Simulation summary

We ran HSE03 on ordered Ga0.25Sc0.25In0.5N in Cm and found that its theoretical direct band gap is 2.394 eV.
When GaAlBN3 in Imm2 is calculated with LDA, the theoretical direct band gap is 3.378 eV.
When scheelite-type BaMoO4 in I41/a is calculated with HSE06, the theoretical direct band gap is 5.597 eV. Experimentally, it has an optical gap of 4.43 eV (at an unstated temperature, by optical absorption, on a single crystal).
We ran HSE06 on ZnPbTe2 in P3m1 and found that its theoretical direct band gap is 0.753 eV.
When Mg3Pb2HgS6 in P3m1 (on the lattice of Mg3Cd2HgS6) is calculated with r2SCAN, the theoretical direct band gap is 1.527 eV.
We ran GW (G0W0@r2SCAN) on Pb2CdI6 in P-31m and found that its theoretical direct band gap is 3.779 eV.
When BiSbTe3 in P2/m (at 0.5 GPa) is calculated with r2SCAN+D4, the theoretical direct band gap is 0.442 eV.
We ran M05-2X on TaGaSeCl4 in C2 and found that its theoretical direct band gap is 4.985 eV.
We ran optB88-vdW on SbGaSSe2 in R3m and found that its theoretical direct band gap is 0.831 eV.
When ordered Sc0.2In0.6Ga0.2N in R3m (-0.75% biaxial strain parallel to (0001)) is calculated with HSE06, the theoretical direct band gap is 1.464 eV, the E_strain is 1.577 meV/atom and the average in-plane normal stress (+ tensile, − compressive) is -2.356 GPa.
When beta-cristobalite silica in I-42d (uniaxial [110] strain of +2%) is calculated with sX-LDA, the theoretical direct band gap is 7.307 eV. Experiment gives unstrained SiO2 (P42/mnm) an optical gap of 8.75 eV (single crystal, 290 K, optical absorption threshold).
When Si7C in P-4m2 ((001)-plane biaxial strain: +1%, cell clamped out of plane) is calculated with HSE06 (remark: doubtful), the theoretical direct band gap is 0.368 eV.
When barium aluminum niobate in Fm-3m is calculated with DD-r2SCANH+SOC, the theoretical direct band gap is 5.343 eV.
We ran TASK on ordered Hg0.8Zn0.2S in I-4m2 and found that its theoretical direct band gap is 0.738 eV.
When SnSc2ZnN4 in I-4 (fixed ZnAl2SnN4 cell) is calculated with r2SCAN+D3(BJ), the theoretical direct band gap is 3.467 eV.
When antimony selenobromide in P21/m is calculated with HSE06+D3, the theoretical direct band gap is 1.605 eV.